compound; space group; case; observed; functional; elastic Debye temperature [K]
orthorhombic RhAsS; Pmn2_1; -; -; r2SCAN; 460.6
MgIr2O6; Cmmm; -; -; MACE-MPA-0 (machine-learned potential); 416.0
tetragonal SrRh2Si2; I4/mmm; -; -; PBEsol; 433.1
D03 Fe3Ge; -; -; -; PBEsol; 454.3
Li3AgCl4; R3m; -; -; WC; 155.4
AlB2-type MgB2; P6/mmm; -; Debye temperature = 1050 K (fitted between 20 and 50 K, from the heat capacity's T³ term, on a powder); PBEsol; 1059
trigonal YLuLa2O6; P-3m1; -; -; SG4; 291.9
tetragonal HfTiNbGe; P4mm; -; -; HSE06; 298.2
monoclinic Cd3Sn2Se2Te3; C2/m; -; -; r2SCAN; 198.1
monoclinic Ta2Au; C2/m; on the lattice of V2Au; -; r2SCAN; 250.2
rhombohedral RbLaSe2; R-3m; -; -; r2SCAN; 213.4
Ir2PtCu; P4/mmm; -; -; rVV10; 321.6
orthorhombic Pd5Al; Pmmn; -; -; PBEsol; 301.2
monoclinic V3Si5Ge; C2; -; -; r2SCAN; 758.3
gamma-Na2UF6; -; -; -; r2SCAN; 298.7
LiLaSe2; R-3m; -; -; r2SCAN; 224.6